Computed values

Crystal & Space group & Method & E_f [eV atom⁻¹] & measured \\
\hline
Ti₂Se₃ & #167 & r2SCAN meta-GGA & -1.3 & - \\
VNbPaO₆ & #163 & r2SCAN+U & -3.1 & - \\
OsEuO₄ & #2 & r2SCAN meta-GGA & -2.1 & - \\
ZnPdCaSi₂ & #119 & r2SCAN meta-GGA & -0.6 & - \\
RhTh4Se2S & P2/m & r2SCAN+rVV10 & -1.6 & - \\
Al₃Cu₂La & #63 & r2SCAN meta-GGA & -0.4 & - \\
K₄FrBr₅ & #71 & r2SCAN+rVV10 & -1.9 & - \\
ScAgCaS₃ & #11 & r2SCAN meta-GGA & -1.7 & - \\
AlGa₂Pt₅ & #55 & r2SCAN meta-GGA & -0.7 & - \\
V₂NbCsO₈ & #11 & r2SCAN meta-GGA & -2.7 & - \\
magnesium hydrogen sulfate (Mg(HSO₄)₂) & #14 & r2SCAN meta-GGA & -1.6 & - \\
Rh4Pt4In & I4/mmm & r2SCAN meta-GGA & -0.1 & - \\
Sn₃Rh₄MgY₂ & #115 & r2SCAN meta-GGA & -0.7 & - \\
Bi₃Ni & #204 & r2SCAN+rVV10 & 0.0 & Bi3Ni (Pnma): formation enthalpy -8.001 kJ/mol (298.15 K, solution calorimetry in liquid Bi) \\
ordered Cs₀.₂₅K₀.₅Li₀.₂₅Cl & #63 & r2SCAN+rVV10 & -2.2 & - \\
Cu₃NiLa₂Sb₄ & #115 & r2SCAN meta-GGA & -0.6 & - \\
Rh₄Cr₃ & #12 & r2SCAN meta-GGA & -0.1 & - \\
BaAs & #12 & r2SCAN+rVV10 & -1.3 & - \\
Pu₃K₅O₁₂ & #189 & r2SCAN+U & -2.4 & - \\
La2PtAu3Sn4 & P-4m2 & r2SCAN meta-GGA & -0.7 & - \\
Ag₄Cl₃F & #59 & r2SCAN meta-GGA & -0.7 & - \\
In₂Ni₉Mo & #123 & r2SCAN meta-GGA & -0.1 & - \\
Fe₂AgKCl₈ & #164 & r2SCAN+U+rVV10 & -1.1 & - \\
nickel diselenide (NiSe₂) & #12 & r2SCAN meta-GGA & -0.3 & NiSe2 (Pa-3): formation enthalpy -108.78 kJ/mol, or -0.37582 eV/atom \\
ReK₂I₂Cl₄ & #139 & r2SCAN+rVV10 & -1.3 & - \\
Ba5Au3 & I4/mcm & r2SCAN meta-GGA & -0.6 & - \\
PuLi₄O₅ & #87 & r2SCAN+U & -2.5 & - \\
ZnSr₂Ba & #139 & r2SCAN meta-GGA & -0.1 & - \\
Li2BaCaAs2 & P-3m1 & r2SCAN meta-GGA & -1.2 & - \\
NbRhCoO₆ & #102 & r2SCAN+U & -1.8 & - \\
PuCd₂NaO₆ & #146 & r2SCAN+U & -1.9 & - \\
V₃Ag₂SbS₆ & #38 & r2SCAN meta-GGA & -0.8 & - \\